formula	symmetry	functional	result	lab value
CdGa4Sb4Se	R3m	DFT-HSE06	calculated min. direct gap 0.69 eV; calculated band gap in the presence of spin-orbit coupling 0.45 eV; crystallographic density D_x 5.48 g cm⁻³; energy above the lowest-energy combination of other phases 7 meV per atom	-
hexafluoroethane	C2/m	DFT-HSE06	calculated min. direct gap 11.92 eV	-
barium copper sulfur fluoride	P4/nmm	DFT-HSE06	calculated min. direct gap 2.76 eV	optical gap 3.2 eV (at about 300 K)
BaTa6O16	Amm2	DFT-HSE06	calculated min. direct gap 4.45 eV	-